First-principles data

Zn2CaO3 [Immm] by LDA => energy of formation -2.2 eV per atom
AlScCO [P63mc] by vdW-DF2 => energy of formation -2.0 eV per atom
Ag6P2O6SeS [R3] by LDA => energy of formation -0.4 eV per atom
GaRb3P2O8 [C2/m] by LDA (remark: doubtful: it includes the strain energy of another functional's geometry) => energy of formation -2.5 eV per atom
Ta2Hf2C3N [Pmmm] by BEEF-vdW => energy of formation -1.0 eV per atom
Cd3Mg3S5Te [P3m1] by rev-vdW-DF2 => energy of formation -1.0 eV per atom
Hg4CdSe4Te [I-4m2] by r²SCAN => energy of formation -0.3 eV per atom
D03 LaMg3 by PBEsol => energy of formation -0.1 eV per atom [lab value: formation enthalpy = -53.6 kJ/mol, or -0.139 eV/atom]
HfTiMnRh [P4mm] by HSE06 => energy of formation -0.4 eV per atom
CsRbCu4V2S8 [Pm] by r2SCAN+rVV10+SOC => energy of formation -1.0 eV per atom
BiNiIn2AgSb [C2] by GAM => energy of formation 0.0 eV per atom
BaAl2S4 [I422] by revTPSS => energy of formation -1.6 eV per atom
TaHf3O [Pm-3m] by SOGGA => energy of formation -1.1 eV per atom
PdTaGe [P-62m] by PBEsol => energy of formation -0.4 eV per atom
Co3IrNb2 [R-3m] by HSE06 => energy of formation 0.2 eV per atom
zinc tungstate [P2/c] by r²SCAN => energy of formation -2.1 eV per atom [lab value: formation enthalpy = -1231 kJ/mol (298 K, Kubaschewski's thermochemical tables)]